| Crystal | Space group | System | Method | Volume per atom [A^3/atom] | measured |
|---|---|---|---|---|---|
| In₆NP₂As₃ | P3m1, No. 156 | under biaxial strain of -2% in the (0001) plane | r2SCAN meta-GGA | 25 | - |
| SrNi₂Al₉ | P6/mmm, No. 191 | - | rMS-RPBEl | 18 | - |
| barium tritelluride (BaTe₃) | P4̄2₁m, No. 113 | - | DFT (PBEsol) | 33 | - |
| AgAuSn | I4mm, No. 107 | - | AM05 | 19 | - |
| ordered Ba₀.₂₅Sr₀.₇₅NiSi | I4mm, No. 107 | under biaxial strain of +1.5% in the (100) plane | PET-OMAD-S (machine-learned potential) | 25 | - |
| Ti₂GaN | R3̄m, No. 166 | - | r²SCAN+rVV10 | 13 | - |
| V₅Pt | Cmmm, No. 65 | - | HISS | 13 | - |
| Nb₄V₂Mo₃ | P3̄m1, No. 164 | - | MACE-MPA-0 (machine-learned potential) | 16 | - |
| PdPtH6 | R-3 | +1.6% biaxial strain in the (10-10) plane | DFT-LDA | 8 | - |
| VZn3 | Pm-3m | - | r2SCAN meta-GGA | 14 | volume = 14.24 Å³/atom (diffraction) |
| L12 AuCu₃ | - | - | EAM (force field) | 13 | volume = 13.08 Å³/atom (diffraction) |
| IrCu₃Al₂ | Cmmm, No. 65 | - | DFT-LDA | 13 | - |
| LaTiPd₂Zn | I4̄m2, No. 119 | - | HSE06 hybrid DFT | 20 | - |
| ZrIr2Zn | P4/mmm | +1.5% biaxial strain in the (110) plane | DFT (PBEsol) | 16 | - |
| Pd4Ge | Cmmm | - | DFT (PBEsol) | 15 | - |
| ordered HgS₀.₆Te₀.₄ | I4̄m2, No. 119 | - | DFT (PBEsol) | 29 | - |
| Pb₃SiGe₄ | Amm2, No. 38 | - | HSE06 hybrid DFT | 29 | - |
| TiNb₂Mo₃ | Amm2, No. 38 | - | DFT (PBEsol) | 16 | - |
| CuAg3Br4 | P-43m | - | GFN1-xTB (tight binding) | 30 | - |
| ordered Cd₀.₂₅Zn₀.₇₅S₀.₇₅Se₀.₂₅ | P3m1, No. 156 | - | DFT-LDA | 21 | - |
| SrNiZnAl2 | I4mm | - | DFT (PBEsol) | 19 | - |
| 2H-carborundum | - | under biaxial strain of +1.5% in the (112̄0) plane | r2SCAN meta-GGA | 11 | unstrained SiC (P63mc): volume = 10.34 Å³/atom (diffraction) |
| Ag₂Zn | I4/mmm, No. 139 | under biaxial strain of -1.2% in the (100) plane | optB88-vdW | 17 | - |
| ordered Sn₀.₁₂₅Si₀.₈₇₅ | Pmm2, No. 25 | - | DFT (PBEsol) | 22 | - |
| KZrF₅ | Immm, No. 71 | under biaxial strain of -1% in the (001) plane | DFT (PBEsol) | 20 | unstrained KZrF5 (P-1): volume = 13.64 Å³/atom (293 K, diffraction) |
| GaO | Immm | at 8 GPa | PET-OMAD-S (machine-learned potential) | 12 | - |
| HfTi2Te3H6 | Cm | - | r2SCAN meta-GGA | 13 | - |
| ordered Ge₀.₃Si₀.₇ | Imm2, No. 44 | under uniaxial strain of +1% in the [010] direction | DFT (PBEsol) | 21 | - |
| ordered Sc₀.₂₅Ga₀.₂₅Al₀.₅N | Pm, No. 6 | P = 4 GPa | mBEEF | 11 | - |
| Y₂PtO₂ | I4/mmm, No. 139 | - | SevenNet-l3i5 (machine-learned potential) | 18 | - |
| kesterite-type copper zinc tin sulphide | - | under uniaxial strain of +1% in the [001] direction | SevenNet-l3i5 (machine-learned potential) | 20 | unstrained Cu2ZnSnS4 (I-4): volume = 20.02 Å³/atom (293 K, diffraction) |
| zinc-blende cadmium(II) sulfide | - | - | vdW-DF-cx | 25 | volume = 24.81 Å³/atom (diffraction) |